Computed values

formula & space group & system & observed & functional & remark & result \\
\hline
Ga3AlAs4 & P-4m2 & Ge substituting for Ga (site 1 of 2), under +1% of biaxial strain in the (001) plane, 1 in 12 & - & PET-OMat-S (machine-learned potential) & - & ΔE_sub 0.96 eV \\
Au & - & (111) surface, d_slab = 18.8 Å & work function 5.31 eV (fcc, (111) face) & GGA-PBEsol & - & vacuum work function 5.27 eV \\
IrPtSi2 & Pmn21 & Bi substituting for Si (site 1 of 2), 1 in 16 & - & TPSS & - & N(E) within ~0.4 eV of EF 0.181 states/eV per atom \\
CdZn3SO3 & Pm & Sb incorporated on the Cd sublattice, biaxially strained by +1.5% in the ordered crystal's own (001) plane, 1 out of 4 & - & GGA-PBEsol & - & cell parameter a 5.555 Å; lattice constant b 3.516 Å; c-axis lattice parameter 6.202 Å; mean distance between the dopant and its 4 nearest neighbours 2.338 Å; ΔV/V (per-atom volumes) 1.244 % \\
ZrMoS4 & P-6m2 & neutral Zr on the Mo site, 24-atom cell, μi = μi(pure element) & - & PET-OMAD-S (machine-learned potential) & doubtful: it includes the strain energy of another functional's geometry & E_form -1.66 eV \\
Fe3Al & Fm-3m & (110) surface, d_slab = 6.1 Å & - & EAM (force field) & - & γ_surf 1.48 J m⁻² \\
TiNbO4 & I-4m2 & - & - & GGA-PBEsol & - & net magnetic moment μ 0.09 μ_B/atom \\
HfCoNiSi2 & I-4m2 & (100) surface, d_slab = 5.6 Å & - & vdW-DF-cx & - & vacuum work function 4.46 eV \\
BiPd & P63/mmc & - & - & WC & doubtful: it includes the strain energy of another functional's geometry & formation enthalpy -0.26 eV atom⁻¹ \\
CaCdI4 & P2/m & ultrathin sheet, 4L & - & PET-MAD-S 1.6+D3(BJ) (machine-learned potential) & - & cleavage energy 0.20 J m⁻² \\
In6P5As & C222 & - & - & HSE & - & calculated largest gap near EF 1.187 eV; calculated HOMO-LUMO gap 1.187 eV \\
La2LuAlO6 & C2/m & - & - & SevenNet-0 (machine-learned potential) & - & Debye temperature (elastic) 387.7 K \\
Cd2MgZnS3Te & Pm & - & - & GGA-PBEsol & - & formation enthalpy -0.77 eV atom⁻¹ \\
Cd2SeS & Cm & - & - & PBEsol+D3 & - & formation enthalpy -0.63 eV atom⁻¹ \\
CaZrCo4Si4 & C2/m & (010) surface, d_slab = 7.6 Å & - & r²SCAN & doubtful: it includes the strain energy of another functional's geometry & γ_surf 2.32 J m⁻² \\
TiNbInC & P-6m2 & (11-20) surface, d_slab = 4.7 Å & - & r²SCAN & doubtful & N(E) within ~0.2 eV of EF 0.481 states/eV per atom \\
CuAu-I AlGaAs2 & - & - & - & r²SCAN & - & density ρ 4.487 g/cm^3; average nearest-neighbor distance ⟨dNN⟩ 2.455 Å; average nearest-neighbor distance around Ga (CN = 4) 2.459 Å; average nearest-neighbor distance around Al (CN = 4) 2.453 Å \\
Ge3Si & Pmm2 & Al incorporated on the Ge sublattice (site 3 of 3), -3% (100) biaxial strain ({110} of the parent cubic lattice), 1 out of 48 replaced & - & GGA-PBE & - & calculated HOMO-LUMO gap 0.000 eV \\
Al2PAs & P-4m2 & - & - & PET-MAD-S 1.6 (machine-learned potential) & - & atomic volume 21.7 Å³/atom \\
Ga3AlO6 & R3 & Pb incorporated on the Al sublattice, 1 in every 4 substituted & Al0.5Ga1.5O3 (alloy, monoclinic beta, C2/m): band gap 5.15 eV (film, XPS energy loss onset) & GGA-PBE & - & calculated largest gap near EF 1.445 eV; calculated HOMO-LUMO gap 0.000 eV \\
LaSi2NbO8 & I-4m2 & (100) surface, d_slab = 6.9 Å & - & GGA-PBEsol & - & average nearest-neighbor distance ⟨dNN⟩ 1.730 Å; film thickness t from the outermost nuclear positions 5.991 Å; shortest interatomic distance d_min 1.581 Å \\
Hf2GeSiO8 & I-4 & neutral Si on the Hf site (site 2 of 2), 24 atoms per supercell & - & GGA-PBE & - & mean radial displacement of the defect's first coordination shell (positive outward) -0.037 Å; greatest distance moved by any host atom 0.341 Å \\
umangite (Cu3Se2) & - & (100) surface, d_slab = 6.2 Å & - & GGA-PBEsol & - & vacuum work function 5.40 eV \\
ZnSnAs2 & P3m1 & - & ZnSnAs2 (I-42d): formation enthalpy -58.6 kJ/mol, or -0.152 eV/atom & DFT-LDA & - & formation enthalpy -0.10 eV atom⁻¹ \\
WVS2Te2 & P3m1 & Br incorporated on the Te sublattice (next to 3 W), with 12.5% bromine & - & vdW-DF & - & N(E) within ~0.4 eV of EF 0.448 states/eV per atom; spin polarization near the Fermi level -14.16 %; net spin magnetisation per cell 2.04 μ_B; maximum local spin moment 0.491 μ_B \\
Sr4Te3S & Pm-3m & - & - & GGA-PBEsol & - & average electron effective mass 0.34 m₀ \\
ZnTe & P63mc & (10-10) surface, d_slab = 11.1 Å & ZnTe (cubic): ionisation energy 5.76 eV (298 K, photoelectric threshold) & HSE06@PBE & - & VBM depth below vacuum 5.57 eV \\
HfTaSe4 & P2/m & ultrathin sheet, 1-layer & - & PBE+D3(BJ) & - & N(E) within ~0.2 eV of EF 0.387 states/eV per atom \\
Cr2SeTe & P4mm & - & - & rev-vdW-DF2 & - & N(E) within ~0.2 eV of EF 0.772 states/eV per atom; ⟨vF⟩ 2.224 10⁵ m/s; spin polarization near the Fermi level 47.10 %; maximum local spin moment 0.346 μ_B \\
monoclinic NaOH & P21/m & neutral H vacancy, 24-atom cell & - & HSE & doubtful & calculated largest gap near EF 2.759 eV \\
W2MoSi6 & C222 & (001) surface, d_slab = 13.3 Å & - & r²SCAN & - & vacuum work function 4.24 eV \\
Ta5NbN3 & Cm & O incorporated on the N sublattice (site 2 of 2), 1 in every 9 substituted & - & GGA-PBE & - & N(E) within ~0.4 eV of EF 0.414 states/eV per atom \\